Calculated properties

1. Ag5SbSe4Br2 in Amm2: r2SCAN+rVV10 E_form -0.23 eV/atom
2. In2Pd in I4/mcm: r2SCAN+rVV10 E_form -0.44 eV/atom
3. HgK4As2 in R-3m: HSE06 theoretical band gap 1.42 eV
4. ZnPbS2 in Pnma: r²SCAN (remark: without LO-TO splitting) maximum zone-center phonon frequency (no LO-TO splitting) 345 cm-1
5. Al2AgLi2 in R-3m: phonons alone in r2SCAN, at 300 K mean free path of conduction electrons at 300 K with the r2SCAN meta-GGA 25.1 nm
6. CoNaSe2 in P-3m1: HSE06 theoretical band gap 1.29 eV
7. ThLuLa2 in P-3m1: PBEsol net magnetization 0.00 Bohr magnetons per atom
8. Pb2Rh in I4/mmm: r2SCAN+rVV10 largest atom-resolved magnetic moment 0.39 Bohr magnetons, magnetization 0.06 T, magnitude of the spin polarization at the Fermi level 9 %, FM stabilisation energy against the most favourable competing order 9 meV per magnetic atom
9. Sn2SiSe4 in Pc: r²SCAN ρ 4.46 g/cm^3, energy relative to the most stable decomposition products 38 meV atom⁻¹, E_coh 3.49 eV/atom
10. NaCl-type ScSb: phonons alone in r2SCAN, at 300 K mean free path of conduction electrons at 300 K with the r2SCAN meta-GGA 30.8 nm
11. Cd4Cs3As4 in Pmm2: r²SCAN net magnetization 0.00 Bohr magnetons per atom
12. Li3B4 in R-3m: r2SCAN+rVV10 theoretical band gap 0.00 eV
13. CuZnSb in F-43m: r²SCAN ρ 6.93 g/cm^3, energy relative to the most stable decomposition products 219 meV atom⁻¹, E_coh 2.51 eV/atom, Fermi-level density of states 0.16 per eV per atom
14. cubic InKRb2F6: HSE06 theoretical Eg^dir 7.68 eV, ρ 3.74 g/cm^3, energy relative to the most stable decomposition products 17 meV atom⁻¹
15. YRbCs2F6 in P-1: r²SCAN net magnetization 0.00 Bohr magnetons per atom
16. Lu3Pd2PtPb3 in P-62m: r²SCAN E_form -0.77 eV/atom
17. ZnRbP in P4/nmm: r2SCAN+rVV10, averaged at 300 K direction-averaged hole mass 0.50 m₀
18. LaOs in P63/mmc: PBEsol ωln 10.1 meV, London penetration depth λL in the clean limit 45 nm, ξ_clean 3635 nm, λ × mean-squared phonon energy 53 meV²
19. AuTlCl4 in C2/c: r2SCAN+rVV10 net magnetization 0.00 Bohr magnetons per atom
20. GaMg2SbO6 in R3: HSE06 theoretical band gap 4.46 eV
21. Cd2CaP2 in P-3m1: HSE06 with spin-orbit coupling Eg,dir − Eg (HSE06+SOC) 0.00 eV, HSE06 band gap reduction due to spin-orbit coupling 0.02 eV
22. Ca3SbH(BH4)2 in Pmn21, no spin: r²SCAN volume per atom 13.4 Å^3/atom
23. NbReSi in P-62m: anisotropic Eliashberg theory in PBEsol anisotropic Eliashberg Tc 7.9 K [observed: NbReSi (FeTiSi type (oI36), Ima2): superconducting temperature 5.1 K]
24. SrS2C2N2 in C2/m: r2SCAN+rVV10 volume per atom 19.4 Å^3/atom [observed: SrS2C2N2 (C2/c): volume 19.12 Å³/atom (diffraction)]
25. RbNa8Ga3P6 in Pnma: at 0 K, the Pockels tensor largest clamped electro-optic coefficient 0.00 pm/V, constant-strain n³r normalised by the permittivity along the field for the most favourable direction 0.00 pm/V, maximum clamped electro-optic figure of merit n³r 0.00 pm/V
26. hollandite-type IrO2: r²SCAN net magnetization 0.00 Bohr magnetons per atom
27. Al3Ga3Sr4O12Te in P-43n: r²SCAN E_form -2.80 eV/atom
28. PdSeS in Pca21: r2SCAN+rVV10 volume per atom 20.5 Å^3/atom
29. Al5Li2H in R-3m: r²SCAN net magnetization 0.00 Bohr magnetons per atom
30. ZnCuRa2 in R3m: anisotropic Eliashberg theory in PBEsol anisotropic Eliashberg Tc 0.0 K
31. AlB2-type CaGa2 in P6/mmm: r²SCAN hyperbolic bandwidth 0.00 eV, metric chroma (C*) 21, L* colour parameter 77, CIELAB a* -1, colour coordinate b* 21, minimum ħω_p over polarizations 4.34 eV
32. NbLiSi2P4 in P63/mmc: r2SCAN+rVV10 net magnetization 0.00 Bohr magnetons per atom